Calculated properties

Ti2CdAu [P21/m], 2 + 2 superlattice by rMS-RPBEl (remark: doubtful: it includes the strain energy of another functional's geometry) => formation energy -0.28 eV/atom
Hf₂CuPd [P4mm], 1 + 1 superlattice by HSE06 => volume 17.6 Å³/atom
Hf₂CTe [R3m] by HSE06 => calculated band gap 0.00 eV
MgIr2Sn2 [Pmmn] by HSE06 => density of states within about 0.4 eV of the Fermi level 0.306 states/eV per atom
1T-zirconium(IV) telluride by BEEF-vdW => formation energy -0.87 eV/atom; vs experiment: formation enthalpy = -294.1 kJ/mol, or -1.016 eV/atom (powder, 298.15 K, fluorine combustion calorimetry)
NbCoSi [Pnma] by BEEF-vdW => density of states within about 0.4 eV of the Fermi level 0.545 states/eV per atom
Cu₄Ge₂Se₃S₃ [Pmm2], 1 + 1 superlattice by HLE17 => density of states within about 0.4 eV of the Fermi level 0.141 states/eV per atom
TaAg [Cmme] by MACE-MPA-0 (machine-learned potential) => formation energy 0.12 eV/atom
Pt₅In [Cmmm] by r²SCAN => volume 15.9 Å³/atom
SrCaPd₄Al₂ [Pmm2], 1 + 1 superlattice by r²SCAN => mean distance from Ca to its 14 nearest neighbours 3.382 Å
In2O, sheet, two layers, turned 180°, In over In by LDA (VWN) => density of states within about 0.2 eV of the Fermi level 0.112 states/eV per atom
W₂IrPt [P2/m], 2 + 2 superlattice by SevenNet-0 (machine-learned potential) => shear modulus (Hill average) 67.43 GPa, Young's modulus (Hill average) 189.6 GPa, Poisson's ratio (Hill average) 0.406, longitudinal speed of sound in a polycrystal 4.582 km/s, transverse speed of sound in a polycrystal 1.825 km/s, elastic Debye temperature 247.0 K
InSnBi [P3m1] by WC => calculated band gap 0.00 eV
Ti₄Ga₂GeC [P-6m2], 2 + 2 superlattice by LDA => density of states within about 0.4 eV of the Fermi level 0.687 states/eV per atom
hafnium zirconate (HfZrO₄) [P2₁], 4 + 4 superlattice by HLE17 (remark: doubtful) => hole mass (harmonic mean over directions) 2.855 m_e
KNaCd₂Sb₂ [P-3m1] by PET-OMAD-S (machine-learned potential) => elastic constant C44 11.30 GPa, Poisson's ratio (Hill average) 0.263, longitudinal speed of sound in a polycrystal 2.830 km/s, transverse speed of sound in a polycrystal 1.605 km/s, elastic Debye temperature 172.9 K
BaCoRhAsP [C222], 1 + 1 superlattice by PBEsol => formation energy -0.80 eV/atom
LuScH2Br4 [P-6m2], 1 + 1 superlattice by vdW-DF-C09 (remark: doubtful: it includes the strain energy of another functional's geometry) => formation energy -1.89 eV/atom
MgZnO₂ [P4/mmm], 1 + 1 superlattice by PBEsol+D3(BJ) => volume 9.3 Å³/atom
V₃Ru [Cmcm] by PBEsol => formation energy -0.28 eV/atom
NbPd₂ [Immm] by PBEsol+DMFT => largest lasting moment of a d shell in the paramagnet 0.110 μB, largest instantaneous moment of a d shell 1.764 μB, mass enhancement of the quasiparticles 1.116
Pt₂CuAl₃ [Cmmm] by PET-OMat-S (machine-learned potential) => volume 14.3 Å³/atom
Fe₆AlGa [Pmmn], 2 + 2 superlattice by HSE06 (remark: doubtful: the cells may be in different spin or electronic states, so their differences needn't come from the stated change) => net magnetic moment 2.03 μB/atom
NbS₂H [R3m] by HSE06+D3(BJ) => calculated band gap 2.20 eV